Simulation summary

optB86b-vdW predicts that hexagonal FrLuTe<sub>2</sub> (#194) (remark: without LO-TO splitting) has an ω<sub>max</sub>(Γ) of 153 cm^-1.
DFT (r2SCAN) predicts that normal spinel magnesium gallate has a formation energy from the elements of -2.37 eV atom⁻¹.
optB86b-vdW gives rhombohedral CrRu<sub>2</sub>In (#166) (remark: not the ground state) a mean density of states in a window of roughly ±0.4 eV centred on E<sub>F</sub> of 1.039 states/eV per atom and a max. atomic spin moment m<sub>s</sub> of 1.628 μ_B.
GW (G0W0 from r2SCAN) gives Ba2LaO6Ru (R-3) (ε_biax = -1.5% in the (0001) plane) (remark: not the ground state) a computed energy gap of 1.86 eV.
MACE-MPA-0 (machine-learned potential) predicts that tetragonal MnMo<sub>3</sub>Co<sub>4</sub> (#139) has a Debye temperature from elastic constants of 417.7 K.
hybrid DFT (HSE06) gives trigonal LaInGa (#156) a bulk modulus B<sub>0</sub> of 60 GPa.
PBEsol+DMFT predicts that CaF2-type cobalt disilicide has a largest long-lived d-shell local moment in the paramagnetic state of 0.061 μ_B, a max. instantaneous d moment of 1.272 μ_B and a quasiparticle mass renormalisation of 1.107.
DFT (r2SCAN) gives cubic MgTiRhAl (#216) (in the MgTiRhGa lattice) an average distance from each atom to its closest neighbor of 2.686 angstrom and an Al-site bond length averaged over the 8 nearest neighbours of 2.686 angstrom.
hybrid DFT (HSE06) predicts that Rb4ZnP2 (R-3m) has a computed energy gap of 1.36 eV.
DFT (PBEsol) predicts that trigonal diiron silicide (Fe<sub>2</sub>Si) (#164) (biaxially strained by +1% in the (0001) plane) has an atomic volume of 10.5 Å³ per atom.
HISS gives tetragonal Ca<sub>4</sub>ZnO<sub>5</sub> (#79) (applied [001]–[110] shear of +5.4%) a computed energy gap of 5.83 eV.
N12 gives rhombohedral Sc<sub>2</sub>PC (#166) (in the Sc<sub>2</sub>PO lattice) a mean density of states in a window of roughly ±0.2 eV centred on E<sub>F</sub> of 0.508 states/eV per atom, a mean Fermi velocity ⟨v<sub>F</sub>⟩ of 5.138 10⁵ m/s, an orientationally averaged unscreened plasma frequency of 5.381 eV, a ħω_p,ab of 5.576 eV, a ħω_p,c of 4.967 eV and a ⟨ρλ⟩ (orientational average) of 9.797 10⁻¹⁶ Ω m².
DFT (LDA) gives rock-salt zinc oxide (#225) (+1.5% [001] uniaxial strain, lateral dimensions fixed) a strain-induced change in total energy of 1.605 meV/atom and a uniaxial tensile stress (negative in compression) of 3.905 GPa.
PET-OMAD-S (machine-learned potential) predicts that tetragonal InAl<sub>2</sub>P<sub>3</sub> (#119) (under 6 GPa) has an average lattice thermal conductivity at 300 K of 21.38 W m-1 K-1, a phonon thermal conductivity perpendicular to the c-axis at 300 K of 25.10 W m-1 K-1 and a direction-averaged lattice contribution to the thermal conductivity at 300 K with every element isotopically pure of 21.42 W m-1 K-1.
DFT (r2SCAN) predicts that tetragonal Mg<sub>3</sub>ZrIr<sub>4</sub> (#123) has a computed energy gap of 0.00 eV.
rVV10 gives 1T-tin disulfide ((10-10) biaxial strain, ε<sub>∥</sub> = +1.6%, ε<sub>⊥</sub> = 0) (remark: without LO-TO splitting) an ω<sub>max</sub>(Γ) of 309 cm^-1. Experiment gives unstrained SnS2 (P-3m1) a highest zone-centre phonon of 339 cm⁻¹ (single crystal, room-temperature far-infrared reflectivity).
PET-OMat-S (machine-learned potential) predicts that moganite (silica) (biaxially strained by +3% in the (100) plane) (remark: doubtful) has a strain-induced change in total energy of 3.949 meV/atom and an avg. in-plane stress (+ = tension) of 1.539 GPa.
DFT (r2SCAN) gives tetragonal rubidium hydrosulfide (RbHS) (#87) a static relative permittivity of 7.6.
HISS gives CsCl-type RuSi (Pm-3m) a mean density of states in a window of roughly ±0.2 eV centred on E<sub>F</sub> of 0.119 states/eV per atom.
PET-OMat-S (machine-learned potential) gives rhombohedral InGa<sub>3</sub>P<sub>2</sub>Sb<sub>2</sub> (#160) a lowest zone-center optical phonon frequency (negative if imaginary) of 30.56 cm^-1.
GW (G0W0 from r2SCAN) gives trigonal antimony sulfoiodide (SbSI) (#156) a computed direct gap E<sub>g</sub>,dir of 2.173 eV. As measured, SbSI (phase not stated) has a smallest direct gap of 2.03 eV (thermoabsorption).
DFT (LDA) predicts that monoclinic Cs<sub>3</sub>La<sub>3</sub>Te<sub>5</sub>S (#8) (remark: doubtful: it includes the strain energy of another functional's geometry) has a formation energy from the elements of -1.51 eV atom⁻¹.
BEEF-vdW predicts that orthorhombic AgSn<sub>4</sub> (#68) has a formation energy from the elements of 0.07 eV atom⁻¹.
optB88-vdW predicts that cubic Ti<sub>3</sub>InB (#221) has an atomic volume of 16.2 Å³ per atom.
hybrid DFT (HSE06) predicts that trigonal Pb<sub>5</sub>SnS<sub>4</sub>Se<sub>2</sub> (#164) has a formation energy from the elements of -0.54 eV atom⁻¹.
MS-PBEl gives trigonal Fe<sub>2</sub>Co<sub>3</sub>Ge (#164) (-3% [0001] uniaxial strain, lateral dimensions fixed) a computed energy gap of 0.00 eV.
DFT (PBEsol) gives monoclinic Cs<sub>2</sub>Au<sub>2</sub>Zn<sub>2</sub>Te<sub>3</sub>Se (#8) an atomic volume of 32.1 Å³ per atom.
rVV10 gives HfVSe2Te2 (P-6m2) a lowest zone-center optical phonon frequency (negative if imaginary) of 16.72 cm^-1.
PET-OMat-S (machine-learned potential) gives trigonal PbHgSnS<sub>3</sub> (#156) a lowest zone-center optical phonon frequency (negative if imaginary) of 38.97 cm^-1.
SevenNet-l3i5 (machine-learned potential) predicts that tetragonal NaAlGeO<sub>4</sub> (#82) (remark: without LO-TO splitting) has an ω<sub>max</sub>(Γ) of 841 cm^-1.
DFT (PBEsol) gives Sc4Ga2N (I4/mmm) (remark: without LO-TO splitting) an ω<sub>max</sub>(Γ) of 566 cm^-1.
MS2 predicts that orthorhombic SnGeSi<sub>6</sub> (#25) (under 2 GPa) has a computed direct gap E<sub>g</sub>,dir of 0.689 eV.